First-principles data

When zinc-blende Si$_{0.5}$Ge$_{0.5}$ is calculated with PBEsol0, the calculated bandgap is 1.66 eV. Experimentally, Si0.5Ge0.5 (alloy, amorphous) has an optical gap of 1.43 eV (film, hydrogenated a-Si,Ge:H, about 50 at.% Ge, magnetron sputtered, Tauc plot).
We ran DFT (r2SCAN) on Sc$_5$AsSe$_4$ [Immm] and found that its V/N is 20.4 Å³ per atom.
When AlCu11 [C2/m] is calculated with DFT (r2SCAN), the V/N is 11.7 Å³ per atom.
When NbZn4 [R-3m] is calculated with PBEsol+DMFT, the maximum PM-phase persistent d-shell moment is 0.148 μB, the maximum instantaneous local moment of a d shell is 1.764 μB and the effective mass enhancement is 1.087.
When CoNi$_5$ [Amm2] is calculated with HSE03, the calculated bandgap is 0.00 eV.
When B2NP [Pmn21] is calculated with DFT-LDA, the calculated bandgap is 0.43 eV.
When MgCoGe [P4/nmm] is calculated with DFT (PBEsol), the bulk modulus is 101 GPa.
We ran hybrid DFT (HSE06) on ordered Sn$_{0.75}$Si$_{0.25}$O$_2$ [C222] and found that its bulk modulus is 187 GPa.
When W$_2$VSnS$_8$ [Imm2] (ε$_{biax}$ = -1.5% in the (010) plane) is calculated with r2SCAN+D3(BJ), the V/N is 18.5 Å³ per atom.
We ran vdW-DF-cx on Sr$_2$MgH$_6$ [P$\bar{3}$m1] (+2% uniaxial deformation along [11$\bar{2}$0]) (remark: doubtful) and found that its hole effective mass (harmonic mean over directions) is 0.499 mₑ.
When Sr$_2$Zr$_3$O$_8$ [C2/m] is calculated with SevenNet-0+D3(BJ) (machine-learned potential), the bulk modulus is 102 GPa.
When VNi [P4/mmm] (+1% uniaxial strain along [001], other dimensions held) is calculated with PBEsol+DMFT, the maximum PM-phase persistent d-shell moment is 0.245 μB, the maximum instantaneous local moment of a d shell is 1.915 μB and the effective mass enhancement is 1.402.
We ran DFT (r2SCAN) on K$_2$AgAuS$_2$ [C2/m] and found that its E$_{form}$ is -0.85 eV atom⁻¹.
We ran DFT (r2SCAN) on BaSrAu2Sn [Cm] and found that its V/N is 29.0 Å³ per atom.
We ran PET-OMat-S (machine-learned potential) on CsGdS2 [R-3m] and found that its V/N is 30.2 Å³ per atom. Experimentally, it has a volume of 29.41 Å³/atom (293 K, diffraction).
When NaAc2FeO6 [Fm-3m] is calculated with hybrid DFT (HSE06) (remark: not the ground state), the electron band mass is 0.73 mₑ.